1. Ba3N in P6_3/mcm: DFT (PBEsol) (remark: doubtful) c 6.895 Å, mean NN distance 2.678 Å; vs expt.: a = 7.642, c = 7.05 Å (293 K)
2. t-zirconium dioxide: DFT-LDA (remark: doubtful) c 5.115 Å; vs expt.: a = 3.64, c = 5.27 Å (tetragonal, high-temperature phase)
3. Al4Cu2Ni3Pt in P3m1, under biaxial strain of -0.5% in the (10-10) plane: DFT (PBEsol) c 9.761 Å, mass per unit volume 7.426 g/cm^3, mean NN distance 2.381 Å, shortest Pt nearest-neighbour distance 2.518 Å, maximum distance from Pt to its first-shell neighbors 2.775 Å, (10-10) out-of-plane strain 0.499 %
4. BiSbSe2Te in R3m, -1% uniaxial strain along [1-100]: PBE+D3(BJ) c 28.93 Å, mass per unit volume 7.130 g/cm^3, mean NN distance 2.932 Å, shortest Sb nearest-neighbour distance 2.821 Å, maximum distance from Sb to its first-shell neighbors 2.977 Å, average transverse strain 0.330 %; vs expt.: unstrained BiSbSe2Te (R3m): a = 4.16, c = 29.41 Å (powder XRD of crushed crystals)
5. Hg3Zn2Se2Te3 in R3m, -1.2% uniaxial strain along [11-20]: DFT (PBE) c 54.92 Å, mass per unit volume 6.771 g/cm^3, mean NN distance 2.667 Å, shortest Se nearest-neighbour distance 2.483 Å, maximum distance from Se to its first-shell neighbors 2.728 Å, average transverse strain 0.398 %
6. LiNbO3-type ZnGeO3 in R3c, +2% biaxial strain in the (10-10) plane: DFT (PBE) c 13.54 Å, mass per unit volume 6.056 g/cm^3, mean NN distance 1.929 Å, shortest O nearest-neighbour distance 1.902 Å, (10-10) out-of-plane strain -1.331 %
7. AlTa3C2 MAX phase, under biaxial strain of -1.5% in the (10-10) plane: DFT (PBEsol) c 18.86 Å, mass per unit volume 12.85 g/cm^3, mean NN distance 2.272 Å, shortest Al nearest-neighbour distance 2.801 Å, maximum distance from Al to its first-shell neighbors 3.085 Å, (10-10) out-of-plane strain 0.901 %; vs expt.: unstrained AlTa3C2 (P63/mmc): a = 3.09, c = 19.16 Å, density 12.2 g/cm³ (theoretical density from lattice parameters)
8. Al2GaIn4P7 in R3m, -3% [11-20] uniaxial strain: DFT (PBE) c 70.41 Å, mass per unit volume 4.020 g/cm^3, mean NN distance 2.445 Å, shortest P nearest-neighbour distance 2.368 Å, maximum distance from P to its first-shell neighbors 2.580 Å, average transverse strain 0.749 %
9. Cs4BiTaCl12 in R-3m: DFT (PBE) (remark: doubtful) c 38.58 Å
10. hcp silver, under biaxial strain of -0.75% in the (11-20) plane: DFT (r2SCAN) (remark: doubtful: the k-mesh, or the interpolation on it, may be too coarse) c 4.701 Å, mean NN distance 2.888 Å, shortest Ag nearest-neighbour distance 2.888 Å, maximum distance from Ag to its first-shell neighbors 2.933 Å; vs expt.: unstrained Ag (2H, P63/mmc): c = 4.8 Å
11. Pt5SSe6Te3 in P3m1, under biaxial strain of +1% in the (0001) plane: r2SCAN+D3(BJ) (remark: doubtful) c 25.25 Å, (0001) out-of-plane strain -3.268 %
12. Sn3GeSi2 in P3m1, under biaxial strain of +1% in the (10-10) plane: DFT (PBE) c 10.69 Å, mass per unit volume 4.642 g/cm^3, mean NN distance 2.581 Å, shortest Sn nearest-neighbour distance 2.644 Å, maximum distance from Sn to its first-shell neighbors 2.892 Å, (10-10) out-of-plane strain -0.555 %
13. Al2FeCrGe2 in P-4m2, under biaxial strain of +2% in the (100) plane: DFT (PBEsol) c 5.862 Å, mass per unit volume 5.722 g/cm^3, mean NN distance 2.510 Å, shortest Al nearest-neighbour distance 2.558 Å, maximum distance from Al to its first-shell neighbors 2.761 Å, (100) out-of-plane strain -1.571 %
14. AlTi2N MAX phase, under biaxial strain of +0.5% in the (10-10) plane: DFT (PBEsol) c 13.60 Å, mass per unit volume 4.377 g/cm^3, mean NN distance 2.252 Å, shortest N nearest-neighbour distance 2.061 Å, maximum distance from N to its first-shell neighbors 2.067 Å, (10-10) out-of-plane strain -0.250 %; vs expt.: unstrained AlTi2N (P63/mmc): a = 2.999, c = 13.65 Å, density 4.31 g/cm³ (ceramic)
15. AuInO2 in P63/mmc, -2.4% uniaxial strain along [11-20]: DFT (PBEsol) c 12.41 Å, mass per unit volume 9.839 g/cm^3, mean NN distance 2.070 Å, shortest O nearest-neighbour distance 2.038 Å, maximum distance from O to its first-shell neighbors 2.191 Å, average transverse strain 0.669 %
16. ScCu2InS4 in I-4, +0.75% biaxial strain in the (100) plane: DFT (PBEsol) c 11.19 Å, mass per unit volume 4.174 g/cm^3, mean NN distance 2.336 Å, shortest S nearest-neighbour distance 2.293 Å, maximum distance from S to its first-shell neighbors 2.476 Å, (100) out-of-plane strain -1.159 %